DFT results

Calculations on BaBiF₆ (P1) with r2SCAN+rVV10 yield a volume of 14.5 Å³ per atom. With DFT (r2SCAN), we obtain for AuTiF6 (Cmmm) a volume of 15.0 Å³ per atom. With r2SCAN0, we obtain for cubic perovskite cesium strontium fluoride a volume of 21.4 Å³ per atom. Calculations on Li4Os2O7 (P-1) with DFT (r2SCAN) yield a volume of 10.1 Å³ per atom. Calculations on RbBeF3 (P212121) with DFT (PBE) yield a volume of 17.5 Å³ per atom. With hybrid DFT (HSE06), we obtain for Ba₁₈Dy₇Ga₅O₃₆ (Amm2) a volume of 17.1 Å³ per atom. With DFT (r2SCAN), we obtain for Lu₂MgBi₃ (P6₃/mcm) a volume of 29.9 Å³ per atom. Calculations on Ag2TeS3 (Cc) with DFT (r2SCAN) yield a volume of 23.7 Å³ per atom. When Ag2TeS3 (Cc) is measured, the volume is 22.90 Å³/atom (diffraction). With DFT (r2SCAN), we obtain for NaTiSe₂ (R3̄m) a volume of 21.2 Å³ per atom. With DFT (r2SCAN), we obtain for RbP3O8 (P1) a volume of 19.1 Å³ per atom. Calculations on Cr3O(SeO3)2F5 (P1) with r2SCAN+rVV10 yield a volume of 12.6 Å³ per atom. Calculations on β-tantalum oxynitride with DFT (PBE) yield a volume of 10.9 Å³ per atom. When it is measured, the volume is 10.76 Å³/atom (diffraction). With optB86b-vdW, we obtain for LiAuI₄ (Pc) a volume of 33.9 Å³ per atom. In experiments on LiAuI4 (P21/c), the volume is 33.09 Å³/atom (diffraction). Calculations on RbZn₃Sb₃ (Pm3̄n) with r2SCAN+rVV10 yield a volume of 29.4 Å³ per atom. With DFT (r2SCAN), we obtain for SrLaMn2O6 (R32) a volume of 11.4 Å³ per atom. Calculations on Pb₂CdI₆ (P3̄m1) with r2SCAN+rVV10 yield a volume of 39.9 Å³ per atom. Calculations on LiMn₂Ti₃O₈ (R3̄m) with DFT (r2SCAN) yield a volume of 10.9 Å³ per atom. With r2SCANh, we obtain for Ba2N2(CN2) (P2/c) a volume of 19.5 Å³ per atom. With DFT (r2SCAN), we obtain for Na₂ZrSnS₄ (C2/c) a volume of 22.1 Å³ per atom. With DFT (r2SCAN), we obtain for VCrH₄ (R3̄m) a volume of 6.6 Å³ per atom. Calculations on NaTaN₂ (R3̄m) with DFT (r2SCAN) yield a volume of 11.9 Å³ per atom. Calculations on DyTiO₃Cl (C2/m) with DFT (r2SCAN) yield a volume of 14.9 Å³ per atom. Calculations on CsK(OH)₂·6H₂O (Amm2) with r2SCAN+rVV10 yield a volume of 8.9 Å³ per atom. With r2SCAN+rVV10, we obtain for Na2ThF6 (P321) a volume of 12.8 Å³ per atom.